First-principles data

## wurtz-stannite Cu2HgSiS4, Ca_Cu defect, 1 in 8
r²SCAN results
lattice constant a: 7.809 Å
lattice constant b: 6.528 Å
lattice constant c: 6.314 Å
mean distance from the doped site to its 4 nearest neighbours: 2.667 Å
change in volume per atom: 4.694 %

## rhombohedral CoCu (R-3m)
r²SCAN results
lattice constant a: 2.497 Å
lattice constant c: 49.38 Å

## orthorhombic Ag3AsS4 (silver tetrathioarsenate) (Pmn2_1), Bi_As defect, 25% Bi
HSE results
lattice constant a: 8.008 Å
lattice constant b: 7.047 Å
lattice constant c: 6.703 Å
mean distance from the doped site to its 4 nearest neighbours: 2.462 Å
change in volume per atom: 2.523 %

## tetragonal NbRu5Si4 (P4/mmm)
r²SCAN results
lattice constant a: 2.906 Å
lattice constant c: 15.42 Å
density: 9.061 g/cm³
mean distance to the nearest neighbour: 2.511 Å
shortest distance between two atoms: 2.444 Å

## C14 NbCo2 (P63/mmc)
r²SCAN results
lattice constant a: 4.794 Å
lattice constant c: 7.895 Å

## trigonal K2PtC6N6 (P-31m), As_C defect, 1 in 18
HSE results
lattice constant a: 7.492 Å
lattice constant c: 6.676 Å
mean distance from the doped site to its nearest neighbour: 1.658 Å
change in volume per atom: 1.123 %

## rhombohedral Ca2Pd3Zn (R-3m), Zr_Ca defect, 1 in 8
r²SCAN results
lattice constant a: 5.577 Å
lattice constant c: 12.32 Å
mean distance from the doped site to its 16 nearest neighbours: 3.158 Å
change in volume per atom: -1.081 %

## tetragonal TaFe2Pt (I-4m2)
GGA-PBEsol results
lattice constant a: 3.720 Å
lattice constant c: 7.796 Å

## Sc3CoAl5 (Amm2), Ni substituting for Co, 1 in 4
r²SCAN results
lattice constant a: 4.246 Å
lattice constant b: 11.81 Å
lattice constant c: 6.307 Å
mean distance from the doped site to its 6 nearest neighbours: 2.431 Å
change in volume per atom: 0.027 %

## tetragonal IrRh5Pt4 (P4/mmm)
r²SCAN results
lattice constant a: 2.734 Å
lattice constant c: 19.31 Å

## cubic SrB6 (strontium boride) (Pm-3m), K_Sr defect, 1 in 8
r²SCAN results
lattice constant a: 4.193 Å
mean distance from the doped site to its 24 nearest neighbours: 3.086 Å
change in volume per atom: 0.154 %

## rhombohedral Mn5Al8, Pd_Mn defect (next to 6 Al and 6 Mn), 1 in 10
r²SCAN results
lattice constant a: 12.93 Å
lattice constant c: 7.892 Å
mean distance from the doped site to its 12 nearest neighbours: 2.757 Å
change in volume per atom: 2.191 %

## wurtzite-stannite CZGeS (Pmn2_1)
r²SCAN results
lattice constant a: 7.414 Å
lattice constant b: 6.482 Å
lattice constant c: 6.170 Å
measured: a = 7.509, b = 6.479, c = 6.192 Å (powder, on the paper's own axes)

## TiO2-II (Pbcn), Y substituting for Ti, 1 in 8
r²SCAN results
lattice constant a: 4.636 Å
lattice constant b: 5.570 Å
lattice constant c: 4.998 Å
mean distance from the doped site to its 6 nearest neighbours: 2.223 Å
change in volume per atom: 5.191 %

## monoclinic ordered Mg0.25Hg0.75S0.5Te0.5 (Cm)
r²SCAN results
lattice constant a: 7.632 Å
lattice constant b: 4.402 Å
lattice constant c: 14.53 Å
density: 6.532 g/cm³
mean distance to the nearest neighbour: 2.596 Å
mean distance from Mg to its nearest neighbour: 2.433 Å

## alpha-elemental tin (Fd-3m), Pb_Sn defect, 1 in 32
r²SCAN results
lattice constant a: 6.579 Å
mean distance from the doped site to its 4 nearest neighbours: 2.901 Å
change in volume per atom: 0.532 %